compound	space group	case	theory	remark	result	measured
β-bismuth(I) iodide	C2/m	ε<sub>biax</sub> = +3.6% in the (100) plane	PET-MAD-S 1.6+D3(BJ) (machine-learned potential)	-	energy relative to the unstrained cell 8.162 meV/atom; mean in-plane stress, positive in tension 0.852 GPa	-
MgCoNi	Amm2	-	PBE	-	volume 13 Å³/atom	-
cubic gadolinium monobismuthide	Fm-3m	-	PBEsol	-	largest spin moment on one atom 6.779 μB	-
rutile titania	P4<sub>2</sub>/mnm	ε<sub>biax</sub> = +1.2% in the (110) plane	rigid-ion Morse (force field)	-	volume 11 Å³/atom	unstrained TiO2 (P42/mnm): volume 10.39 Å³/atom (diffraction)
tetragonal ordered Mg<sub>0.5</sub>Cd<sub>0.25</sub>Zn<sub>0.25</sub>O	P4/mmm	pressurized to 12 GPa	RPBE	-	computed smallest direct gap 2.889 eV	-
Fe3NiSb3As5	Pm	-	r2SCAN	-	magnetic moment 0.2 μB/atom	-
orthorhombic Ti<sub>3</sub>Al<sub>5</sub>	Pmmm	ε<sub>biax</sub> = -1.5% in the (001) plane	PBE	-	volume 16 Å³/atom	-
Ag₂CeGe₂	I4/mmm	-	PBEsol	-	magnetic moment 0.1 μB/atom	saturation moment per atom 0.32 μB (in a saturating field, along a, 2 K, SQUID magnetisation at 70 kOe along [100])
tetragonal ordered Hf<sub>0.5</sub>Zr<sub>0.5</sub>GeO<sub>4</sub>	P422	ε<sub>biax</sub> = -2.4% in the (001) plane	PBEsol	-	lattice constant a 4.975 Å; lattice constant c 4.763 Å; density 7.647 g/cm³; mean distance to the nearest neighbour 1.849 Å; shortest distance from Ge to its first shell of neighbours 1.787 Å; longest distance from Ge to its first shell of neighbours 1.787 Å	-
trigonal Ag<sub>5</sub>Pb<sub>2</sub>O<sub>6</sub>	P-31m	under +4.5% shear between [0001] and [11-20]	r2SCAN	-	computed band gap 0.0 eV	unstrained Ag5Pb2O6 (P-31m): band gap 0 eV (a metal, no gap)
orthorhombic ordered SrHf<sub>0.5</sub>Zr<sub>0.5</sub>O<sub>3</sub>	Pmma	-	SevenNet-l3i5 (machine-learned potential)	-	highest zone-centre vibration of the computed cell 782.7 cm⁻¹; energy relative to the C2/m order 1.027 meV/atom	-
trigonal ordered Sn<sub>0.2</sub>Si<sub>0.8</sub>C	P3m1	ε<sub>biax</sub> = +0.8% in the (0001) plane	PBEsol	-	energy relative to the unstrained cell 2.209 meV/atom; mean in-plane stress, positive in tension 3.915 GPa	-
PbFCl-type zirconium oxide sulfide	-	-	MACE-MPA-0 (machine-learned potential)	-	volume 14 Å³/atom	ZrOS (P213): volume 15.40 Å³/atom (diffraction)
tetragonal ordered Sr<sub>0.5</sub>Ba<sub>0.5</sub>Hf<sub>0.5</sub>Zr<sub>0.5</sub>O<sub>3</sub>	P4/mmm	-	PBEsol	-	electron effective mass 0.51 m_e	-
trigonal Sn<sub>2</sub>PtSe<sub>6</sub>	P-3m1	+2.4% [11-20] uniaxial strain, lateral dimensions fixed	PBE+D3(BJ)	-	mean distance to the nearest neighbour 2.660 Å; shortest distance from Sn to its first shell of neighbours 2.719 Å; longest distance from Sn to its first shell of neighbours 2.751 Å	-
trigonal InGaAlN<sub>3</sub>	P3m1	ε<sub>biax</sub> = -1.5% in the (11-20) plane	HSE06@PBE	-	computed band gap 2.4 eV	-
monoclinic NiAgCu<sub>2</sub>	P2	-	EAM (force field)	-	volume 13 Å³/atom	-
w-boron nitride	P6<sub>3</sub>mc	ε<sub>biax</sub> = +0.5% in the (10-10) plane	PBEsol	-	energy relative to the unstrained cell 0.913 meV/atom; mean in-plane stress, positive in tension 5.092 GPa	-
Li2MnF5	C2/c	+2% uniaxial strain along [010]	TPSS	not the ground state	largest spin moment on one atom 3.193 μB	-
Tl2AlGaSe2Te2	-	sheet	PBEsol	-	mean distance to the nearest neighbour 2.551 Å; height between the outermost atoms 5.283 Å; lattice constant a 4.021 Å; lattice constant b 7.043 Å; mean distance from the Tl site to its 4 nearest neighbours 2.810 Å	-
orthorhombic RbCoHfF<sub>7</sub>	Cmcm	-	r2SCAN	-	magnetic moment 0.3 μB/atom	-
monoclinic Mg<sub>4</sub>CuGaO<sub>6</sub>	P2/m	pressurized to 2 GPa	PBEsol	-	electron effective mass 0.57 m_e	-
hexagonal Mg<sub>5</sub>Co<sub>9</sub>Sb<sub>7</sub>	P-6	-	PBE	-	density of states within about 0.4 eV of the Fermi level 0.832 states/eV per atom	-
Cu2ScAlO4	P-3m1	-	HSE06	-	computed smallest direct gap 3.735 eV	-